Calculated properties

Q: What does PET-OMat-S (machine-learned potential) give for PbSiGe₆ (Amm2, orthorhombic) (uniaxial [010] strain of -0.8%)?
A: The mean atomic volume is 26 Å³ per atom.

Task: estimate the DFT-PBEsol result for NbZrSi₂O₈ (I4̄m2, tetragonal) ((110)-plane biaxial strain: +1.5%).
Answer: mean atomic volume 11 Å³ per atom

Task: estimate the MACE-MPA-0+D3(BJ) (machine-learned potential) result for lanthanum gallate (Imma, orthorhombic).
Answer: mean atomic volume 12 Å³ per atom
Measurements on LaGaO3 (Pnma) find a volume of 11.78 Å³/atom (diffraction).

Task: estimate the DFT-PBE result for Cs₆Cr₂O₅ (Cm, monoclinic) (uniaxial [100] strain of +0.5%).
Answer: mean atomic volume 27 Å³ per atom

Q: What does DFT-PBEsol give for TaNb₅AsP₅ (Cm, monoclinic) ((010)-plane biaxial strain: +2.25%)?
A: The mean atomic volume is 16 Å³ per atom.

Q: What does MACE-MPA-0 (machine-learned potential) give for hcp silver (P6₃/mmc, hexagonal)?
A: The mean atomic volume is 18 Å³ per atom.
In experiments on Ag (P63/mmc), the volume is 17.81 Å³/atom (diffraction).

Q: What does DFT-PBEsol give for indium nitride ((112̄0)-plane biaxial strain: +1%)?
A: The mean atomic volume is 16 Å³ per atom.
Experiment gives unstrained InN (P63mc) a volume of 15.39 Å³/atom (diffraction).

Task: estimate the DFT-PBE result for Fe₂Ni₃ (I4/mmm, tetragonal).
Answer: mean atomic volume 11 Å³ per atom

Task: estimate the DFT-PBE result for Li₄PbSe₂I₂ (P4/mmm, tetragonal) (uniaxial [100] strain of +2.4%).
Answer: mean atomic volume 29 Å³ per atom

Q: What does PET-OMat-S (machine-learned potential) give for Sn3PbGe4Si4 (Cm) (-0.5% uniaxial strain along [010])?
A: The mean atomic volume is 27 Å³ per atom.

Task: estimate the PET-OMAD-S (machine-learned potential) result for dicobalt silicide (P6₃/mmc, hexagonal) (under an applied pressure of 16 GPa).
Answer: mean atomic volume 10 Å³ per atom
Experimentally, Co2Si (Pnma) at ambient pressure has a volume of 10.89 Å³/atom (diffraction).

Task: estimate the MACE-MPA-0 (machine-learned potential) result for Mn2GaAl2Ge (P4mm) (-1.6% biaxial strain in the (001) plane).
Answer: mean atomic volume 15 Å³ per atom

Task: estimate the DFT (LDA) result for ZrTiS₂Se₂ (P3m1, trigonal).
Answer: mean atomic volume 21 Å³ per atom

Q: What does DFT (LDA) give for rock-salt yttrium bismuthide (Fm3̄m, cubic)?
A: The mean atomic volume is 30 Å³ per atom.

Task: estimate the MEAM (force field) result for MnFeCo (Fmm2, orthorhombic).
Answer: mean atomic volume 12 Å³ per atom

Q: What does GFN1-xTB (tight binding) give for Mo3ReS8 (Pmm2) (-0.8% biaxial strain in the (010) plane) (remark: doubtful: it relaxed to a cell whose proportions differ from the given one's by over 8%)?
A: The mean atomic volume is 17 Å³ per atom.

Q: What does PET-OMAD-S (machine-learned potential) give for InAlN2 (R3m) (-1.6% uniaxial strain along [0001])?
A: The mean atomic volume is 13 Å³ per atom.

Q: What does rigid-ion Morse (force field) give for Mg5Zn2O7 (C2/m) (+3% biaxial strain in the (100) plane)?
A: The mean atomic volume is 10 Å³ per atom.

Task: estimate the DFT-r2SCAN result for tin (Pm3̄m, cubic).
Answer: mean atomic volume 28 Å³ per atom
Experimentally, Sn (I41/amd) has a volume of 27.05 Å³/atom (diffraction).

Task: estimate the non-SCC DFTB (tight binding) result for w-boron nitride ((101̄0)-plane biaxial strain: -2%).
Answer: mean atomic volume 6 Å³ per atom
As measured, unstrained BN (F-43m) has a volume of 5.91 Å³/atom (diffraction).

Task: estimate the CHGNet 0.3.0 (machine-learned potential) result for rock-salt CdS (Fm-3m).
Answer: mean atomic volume 21 Å³ per atom
In experiments on CdS (F-43m), the volume is 24.81 Å³/atom (diffraction).

Q: What does DFT-r2SCAN give for zinc telluride?
A: The mean atomic volume is 29 Å³ per atom.
Experiment gives it a volume of 28.22 Å³/atom (diffraction).

Q: What does DFT-PBE give for VFe (Pm-3m)?
A: The mean atomic volume is 12 Å³ per atom.
When VFe (Pm-3m) is measured, the volume is 12.32 Å³/atom (diffraction).

Q: What does DFT-PBE give for rock-salt LaP (Fm-3m) (-1.2% biaxial strain in the (001) plane)?
A: The mean atomic volume is 27 Å³ per atom.
As measured, unstrained LaP (Fm-3m) has a volume of 27.18 Å³/atom (diffraction).

Task: estimate the DFT-PBEsol result for NaZn₂Ge₂ (I4/mmm, tetragonal) (uniaxial [001] strain of -1%).
Answer: mean atomic volume 19 Å³ per atom

Q: What does DFT-PBE give for WTiO₄ (Cmmm, orthorhombic)?
A: The mean atomic volume is 11 Å³ per atom.

Task: estimate the PET-OMat-S (machine-learned potential) result for Na₂Mn₂AsSb (P4mm, tetragonal) ((001)-plane biaxial strain: -0.75%) (remark: doubtful: it relaxed to a cell whose proportions differ from the given one's by over 8%).
Answer: mean atomic volume 20 Å³ per atom

Q: What does DFT-PBE give for half-Heusler TaFeSb?
A: The mean atomic volume is 18 Å³ per atom.

Task: estimate the DFT-PBE result for indium metaphosphate (Cc, monoclinic) ((001)-plane biaxial strain: +1.6%).
Answer: mean atomic volume 14 Å³ per atom
When unstrained InP3O9 (Cc) is measured, the volume is 13.12 Å³/atom (diffraction).

Q: What does rev-vdW-DF2 give for Ge₂BiGaS₅ (P3m1, trigonal) (under an applied pressure of 1.5 GPa)?
A: The mean atomic volume is 21 Å³ per atom.

Task: estimate the PET-MAD-S 1.6 (machine-learned potential) result for cinnabar mercury telluride.
Answer: mean atomic volume 33 Å³ per atom
Experiment gives HgTe (F-43m) a volume of 33.50 Å³/atom (diffraction).

Task: estimate the DFT-PBEsol result for SiO2 (P6222).
Answer: mean atomic volume 14 Å³ per atom
In the lab, it shows a volume of 13.23 Å³/atom (diffraction).